DFT results

r2SCAN gives Cs2C2 (cesium carbide) in P-62m a gap slope with pressure of -1.0 meV/GPa, a calculated gap slope with log volume of 0.02 eV, a calculated least direct gap slope with log volume of 0.01 eV and a hydrostatic bulk modulus of 16.9 GPa.
r2SCAN+rVV10 gives C22H16N2O2 in P-1 a gap slope with pressure of -85.0 meV/GPa, a calculated gap slope with log volume of 1.31 eV, a calculated least direct gap slope with log volume of 1.02 eV and a hydrostatic bulk modulus of 15.4 GPa.
r2SCAN predicts that Eu3GaO6 (europium gallium oxide) in Cmc2_1 has a gap slope with pressure of 3.9 meV/GPa, a calculated gap slope with log volume of -0.52 eV, a calculated least direct gap slope with log volume of -0.48 eV, a log moment slope with log volume of 0.14 and a hydrostatic bulk modulus of 132 GPa.
r2SCAN predicts that AgVO3 in P21/m has a gap slope with pressure of -80.5 meV/GPa, a calculated gap slope with log volume of 4.12 eV, a calculated least direct gap slope with log volume of 2.88 eV and a hydrostatic bulk modulus of 51.2 GPa.
r2SCAN predicts that VSbO4 in P2_1/c has a gap slope with pressure of -2.3 meV/GPa, a calculated gap slope with log volume of 0.50 eV, a calculated least direct gap slope with log volume of 0.07 eV, a log moment slope with log volume of 0.18 and a hydrostatic bulk modulus of 216 GPa.
r2SCAN predicts that KVO3 (potassium vanadium oxide) in Pbcm has a gap slope with pressure of 1.8 meV/GPa, a calculated gap slope with log volume of -0.06 eV, a calculated least direct gap slope with log volume of -0.14 eV and a hydrostatic bulk modulus of 31.9 GPa. Experiment gives KVO3 (Pbcm) a bulk modulus of 84.7 GPa (single crystal, isothermal, linear P-V fit, single-crystal XRD).
r2SCAN+U+rVV10 predicts that CoSb2S2O4F12 in P-1 has a gap slope with pressure of -19.8 meV/GPa, a calculated gap slope with log volume of 0.31 eV, a calculated least direct gap slope with log volume of 0.28 eV, a log moment slope with log volume of -0.01 and a hydrostatic bulk modulus of 15.9 GPa.
r2SCAN gives BiTiNbO6 (bismuth titanium niobium oxide) in P-31c a gap slope with pressure of -27.3 meV/GPa, a calculated gap slope with log volume of 3.98 eV, a calculated least direct gap slope with log volume of 3.57 eV and a hydrostatic bulk modulus of 146 GPa.
r2SCAN gives pyrochlore-type In2Si2O7 a gap slope with pressure of 32.5 meV/GPa, a calculated gap slope with log volume of -8.55 eV, a calculated least direct gap slope with log volume of -8.95 eV and a hydrostatic bulk modulus of 263 GPa.
r2SCAN+U predicts that Mg2Ti4O9 in P-3c1 has a gap slope with pressure of 5.2 meV/GPa, a calculated gap slope with log volume of -1.00 eV, a calculated least direct gap slope with log volume of -0.40 eV, a log moment slope with log volume of 0.23 and a hydrostatic bulk modulus of 193 GPa.
r2SCAN predicts that NdMoReO8 (neodymium molybdenum rhenium oxide) in P2_1/c (remark: 4f levels left out) has a gap slope with pressure of 61.0 meV/GPa, a calculated gap slope with log volume of -1.52 eV, a calculated least direct gap slope with log volume of -1.56 eV and a hydrostatic bulk modulus of 25.0 GPa.
r2SCAN+rVV10 gives CaLaAuSe3 in Cmcm a gap slope with pressure of 12.0 meV/GPa, a calculated gap slope with log volume of -0.62 eV, a calculated least direct gap slope with log volume of -0.62 eV and a hydrostatic bulk modulus of 51.8 GPa.
r2SCAN+rVV10 predicts that CdInAsS in R3m has a gap slope with pressure of 54.1 meV/GPa, a calculated gap slope with log volume of -3.29 eV, a calculated least direct gap slope with log volume of -3.29 eV and a hydrostatic bulk modulus of 60.8 GPa.
r2SCAN+U+rVV10 predicts that CoC2O4·2H2O in C2/c has a gap slope with pressure of -78.0 meV/GPa, a calculated gap slope with log volume of 1.68 eV, a calculated least direct gap slope with log volume of 1.63 eV, a log moment slope with log volume of 0.00 and a hydrostatic bulk modulus of 21.6 GPa.
r2SCAN gives BaMnSi2S6 in C2/c a gap slope with pressure of -4.2 meV/GPa, a calculated gap slope with log volume of 0.21 eV, a calculated least direct gap slope with log volume of -0.01 eV, a log moment slope with log volume of 0.09 and a hydrostatic bulk modulus of 49.7 GPa.
r2SCAN predicts that Na8Cu5O10 (sodium copper oxide) in Cm has a gap slope with pressure of -0.3 meV/GPa, a calculated gap slope with log volume of 0.02 eV, a calculated least direct gap slope with log volume of 0.06 eV, a log moment slope with log volume of 0.07 and a hydrostatic bulk modulus of 63.1 GPa.
r2SCAN+rVV10 gives C6H4CuN2O10 in C2/c a gap slope with pressure of -49.5 meV/GPa, a calculated gap slope with log volume of 1.14 eV, a calculated least direct gap slope with log volume of 1.02 eV and a hydrostatic bulk modulus of 23.1 GPa.
r2SCAN+rVV10 predicts that GeSiF6 in Fmmm has a gap slope with pressure of -53.5 meV/GPa, a calculated gap slope with log volume of 1.00 eV, a calculated least direct gap slope with log volume of 0.87 eV and a hydrostatic bulk modulus of 18.6 GPa.
r2SCAN predicts that Gd2O3 in R-3c has a gap slope with pressure of -3.2 meV/GPa, a calculated gap slope with log volume of 0.41 eV, a calculated least direct gap slope with log volume of 0.08 eV, a log moment slope with log volume of 0.02 and a hydrostatic bulk modulus of 131 GPa. Experimentally, Gd2O3 (Ia-3) has a bulk modulus of 134 GPa (powder, equation of state).
r2SCAN gives kyanite (Al2SiO5) a gap slope with pressure of 52.7 meV/GPa, a calculated gap slope with log volume of -10.1 eV, a calculated least direct gap slope with log volume of -10.8 eV and a hydrostatic bulk modulus of 191 GPa. Experiment gives Al2SiO5 (P-1) a bulk modulus of 191.3 GPa (kyanite, 298 K).
r2SCAN+rVV10 gives V2Te3 (vanadium telluride) in C2/m a gap slope with pressure of -21.6 meV/GPa, a calculated gap slope with log volume of 0.54 eV, a calculated least direct gap slope with log volume of 1.01 eV, a log moment slope with log volume of 0.84 and a hydrostatic bulk modulus of 25.2 GPa.
r2SCAN predicts that barite-type EuSO4 has a gap slope with pressure of 14.3 meV/GPa, a calculated gap slope with log volume of -1.00 eV, a calculated least direct gap slope with log volume of -1.00 eV, a log moment slope with log volume of 0.00 and a hydrostatic bulk modulus of 70.1 GPa.
r2SCAN gives BaSm2O4 (barium samarium oxide) in Pnma (remark: 4f levels left out) a gap slope with pressure of -0.2 meV/GPa, a calculated gap slope with log volume of 0.02 eV, a calculated least direct gap slope with log volume of 0.02 eV and a hydrostatic bulk modulus of 110 GPa.
r2SCAN predicts that Sm2OSeF2 in P6_3/m (remark: 4f levels left out) has a gap slope with pressure of -7.0 meV/GPa, a calculated gap slope with log volume of 0.65 eV, a calculated least direct gap slope with log volume of 0.57 eV and a hydrostatic bulk modulus of 93.3 GPa.